First-principles data

Measurements on unstrained LiCrS2 (P-3m1) find a volume of 15.57 Å³/atom (diffraction).
Q: What does DFT-PBEsol give for monoclinic LiCrS$_{2}$ [C2/m] (biaxially strained by +1.6% in the (001) plane)?
A: The volume is 15.3 Å^3/atom.

Task: estimate the DFT-PBEsol result for monoclinic Pb$_{3}$Hg$_{2}$Te$_{5}$ [C2/m] (biaxially strained by -2.4% in the (100) plane).
Answer: volume 30.1 Å^3/atom

Q: What does DFT (LDA) give for cubic WNb [Pm-3m] (8 GPa)?
A: The average DOS within approximately ±0.2 eV of the Fermi level is 0.497 states/eV per atom and the mean Fermi velocity ⟨v$_{F}$⟩ is 9.467 10⁵ m/s.

Q: What does PBE0 give for cubic InAlAs$_{2}$ [F-43m]?
A: The calculated band gap is 2.18 eV.

In the lab, BiOI (P4/nmm) shows a volume of 24.16 Å³/atom (diffraction).
Q: What does vdW-DF2 give for tetragonal BiOI?
A: The volume is 28.3 Å^3/atom.

Task: estimate the WC result for orthorhombic In$_{3}$NAs$_{2}$ [Imm2] (biaxially strained by +3% in the (001) plane).
Answer: strain energy E$_{s}$ 9.948 meV atom⁻¹ and ⟨σ$_{∥}$⟩ (tension positive) 2.191 GPa

Q: What does DFT-PBEsol give for ScAl3N4 [P3m1]?
A: The a-axis lattice constant is 3.199 angstrom, the lattice constant c is 10.25 angstrom, the density ρ is 3.325 g/cm³ and the nearest-neighbor distance averaged over all atoms is 1.916 angstrom.

Task: estimate the DFT (LDA) result for rhombohedral Ru$_{4}$GeSn$_{3}$ [R3] (remark: doubtful: it includes the strain energy of another functional's geometry).
Answer: E$_{form}$ -0.09 eV per atom

Q: What does DFT (r2SCAN) give for monoclinic WMoTe$_{4}$ [Pm] (remark: doubtful: it includes the strain energy of another functional's geometry)?
A: The E$_{form}$ is -0.19 eV per atom.

Task: estimate the DFT (LDA) result for a 2D form of SnBi$_{2}$Te$_{4}$.
Answer: CBM depth below vacuum 4.56 eV

Task: estimate the PET-MAD-S 1.6 (machine-learned potential) result for a sheet of HfZrSe4 (+2% uniaxial strain along a shortest lattice vector).
Answer: strain energy E$_{s}$ 3.133 meV atom⁻¹ and 2D uniaxial stress σ (positive in tension) 1.216 N/m

Q: What does PET-MAD-S 1.6 (machine-learned potential) give for monoclinic Ga$_{5}$AlN$_{6}$ [Cm]?
A: The volume is 11.2 Å^3/atom.